With r2SCAN, we obtain for hexagonal ordered Al1.5Ga0.5YN3 in P-6m2, hexagonal a volume of 12.8 Å³ per atom. With r2SCAN, we obtain for YPd2Al3 in P6/mmm a volume of 17.4 Å³ per atom. With r2SCAN-L, we obtain for AlVO4 in F-43m a volume of 21.0 Å³ per atom. With PBEsol, we obtain for monoclinic calcium peroxide (CaO2) in C2/c, monoclinic a volume of 12.1 Å³ per atom. Calculations on In2BP3 in I-4m2 with PET-OMAD-S (machine-learned potential) yield a volume of 20.0 Å³ per atom. Calculations on trigonal In5AlP4As2 in P3m1, trigonal with PET-OMat-S (machine-learned potential) yield a volume of 26.5 Å³ per atom. With PBEsol, we obtain for tetragonal PtNi2Al in I-4m2, tetragonal a volume of 12.3 Å³ per atom. With optB88-vdW, we obtain for rhombohedral WSTe in R3m, rhombohedral a volume of 22.0 Å³ per atom. Calculations on rhombohedral Sc2SbSe in R-3m, rhombohedral with HSE06 yield a volume of 22.6 Å³ per atom. Calculations on Hf2SnS4Se2 in Cm with r2SCAN+D3(BJ) yield a volume of 23.8 Å³ per atom. Measurements on PrPt5 (P6/mmm) find a volume of 18.10 Å³/atom (diffraction). With PET-OMat-S (machine-learned potential), we obtain for orthorhombic PrPt5 in Cmmm, orthorhombic a volume of 18.9 Å³ per atom. Calculations on tetragonal zinc aluminum telluride (ZnAl2Te4) in P4/nbm, tetragonal with optPBE-vdW yield a volume of 30.9 Å³ per atom. Calculations on tetragonal Al2CTe in I-42d, tetragonal with r2SCAN+D3(BJ) yield a volume of 18.4 Å³ per atom. In the lab, CsPbBr3 (Pnma) shows a volume of 39.83 Å³/atom (diffraction). With PBEsol, we obtain for orthorhombic cesium lead tribromide (CsPbBr3) in Cmcm, orthorhombic a volume of 37.2 Å³ per atom. With r2SCAN, we obtain for cubic YPd7 in Fm-3m, cubic a volume of 16.0 Å³ per atom. Calculations on monoclinic ScSbO4 in P21/c, monoclinic with r2SCAN+D3(BJ) yield a volume of 11.7 Å³ per atom.